Calculated properties

Task: estimate the WC result for Mg₂Zr₂CoPdIn₂ (P4̄m2).
Answer: theoretical band gap 0.00 eV

Q: What does r2SCAN+D3(BJ) give for CF4 (C2/c)?
A: The theoretical band gap is 10.47 eV.

Q: What does HSE06+D3(BJ) give for POF (P2₁)?
A: The theoretical band gap is 5.28 eV.

Q: What does vdW-DF3-opt1 give for HgZn₃STe₃ (R3m)?
A: The theoretical band gap is 0.00 eV.

Task: estimate the DFT (PBEsol) result for YAu₂Ga₂ (P4/nmm) (using the YCu₂Ga₂ cell parameters).
Answer: theoretical band gap 0.00 eV

Task: estimate the DFT (r2SCAN) result for parkerite-type Pd₃Bi₂Se₂ (+1.5% axial strain in the [001] direction).
Answer: theoretical band gap 0.00 eV
Experiment gives unstrained Pd3Bi2Se2 (C2/m) a band gap of 0 eV (a metal, no gap).

Task: estimate the DFT (r2SCAN) result for Mg₈Pd₂Ag₄SnSi (C2/m) (pressure: 9 GPa).
Answer: theoretical band gap 0.00 eV

Task: estimate the TM result for VMo₅Si₂ (P4̄m2).
Answer: theoretical band gap 0.00 eV

Task: estimate the r2SCAN+SOC result for Nb₂GaC MAX phase (+1% axial strain in the [0001] direction).
Answer: theoretical band gap 0.00 eV

Task: estimate the hybrid DFT (HSE06) result for Cu₂HgGeSe₃Te (Aem2).
Answer: theoretical band gap 0.34 eV

Task: estimate the hybrid DFT (HSE06) result for YPd₄Cu₂In (R3̄m).
Answer: theoretical band gap 0.00 eV

Q: What does hybrid DFT (HSE06) give for LuCuO₂ (R3̄m)?
A: The theoretical band gap is 3.91 eV.

Q: What does hybrid DFT (HSE06) give for Rb₂Cu₂STe (Amm2)?
A: The theoretical band gap is 2.53 eV.

Q: What does TPSSh give for CaSnO3 (R-3) (-4.5% biaxial strain in the (0001) plane)?
A: The theoretical band gap is 4.73 eV.
Experiment gives unstrained CaSnO3 (R-3) a band gap of 4.4 eV (powder, optical absorption).

Q: What does HSE06@PBE give for W3MoSe6Te2 (Pmm2) (+6.75% shear strain between [010] and [001])?
A: The theoretical band gap is 1.28 eV.

Task: estimate the PBEsol+D3 result for ordered Ga₀.₂Al₀.₈N (I4̄) (+1% axial strain in the [110] direction).
Answer: theoretical band gap 3.19 eV

Task: estimate the hybrid DFT (HSE06) result for Ba₂SnTiO₆ (Fm3̄m) (-1.5% axial strain in the [110] direction).
Answer: theoretical band gap 4.61 eV

Q: What does TM give for Ba3ScSn2O9 (P-3m1)?
A: The theoretical band gap is 0.00 eV.

Q: What does DSH give for C₇H₇ClO₄ (P1̄) ((010) plane strained biaxially by +4.5%)?
A: The theoretical band gap is 5.90 eV.

Task: estimate the hybrid DFT (HSE06) result for Na₂AuCoO₄ (Pm) (pressure: 6 GPa).
Answer: theoretical band gap 3.43 eV

Task: estimate the r2SCANh result for In₂Ge₂S₇ (Fd3̄m) (pressure: 8 GPa) (remark: doubtful: the run may have ended in a false, metastable or unconverged electronic or spin state).
Answer: theoretical band gap 0.22 eV

Task: estimate the r2SCANh result for Ge₃O₄ (Pbam).
Answer: theoretical band gap 2.45 eV

Q: What does r2SCAN+rVV10 give for C₁₆Cl₈N₂ (P1̄)?
A: The theoretical band gap is 1.24 eV.

Q: What does SCAN+rVV10 give for C18H10F2N2O4 (P21/c)?
A: The theoretical band gap is 0.47 eV.

Task: estimate the DFT (PBEsol) result for Mn₃Ge (Pm3̄m) (+3% axial strain in the [001] direction).
Answer: theoretical band gap 0.00 eV
In the lab, unstrained Mn3Ge (phase not stated) shows a band gap of 0 eV (a metal, no gap).

Q: What does DD-RSH-CAM give for NaAuC₂ (P4/mmm)?
A: The theoretical band gap is 2.85 eV.

Q: What does HSEsol give for MgZr₂Pt₄Zn (R3m) (R3m-type order, 50% pairs of dissimilar atoms)?
A: The theoretical band gap is 0.00 eV.

Q: What does WC give for Ti₅Pt (Cmmm) (+3% axial strain in the [010] direction)?
A: The theoretical band gap is 0.00 eV.

Task: estimate the mTASK result for Cs2InSb (P21/m) (+1% uniaxial strain along [010]) (remark: doubtful: the k-points may have missed a band edge, or a crossing of bands).
Answer: theoretical band gap 1.09 eV

Task: estimate the N12-SX result for SiSe₂ (P3̄m1).
Answer: theoretical band gap 1.21 eV
When SiSe2 (phase not stated) is measured, the band gap is 2.4 eV.

Task: estimate the PBE0-1/3 result for Mg₂Zn₅STe₆ (Cm).
Answer: theoretical band gap 3.26 eV

Task: estimate the DFT (PBEsol) result for FePtPd2 (P3m1) (spins parallel).
Answer: theoretical band gap 0.00 eV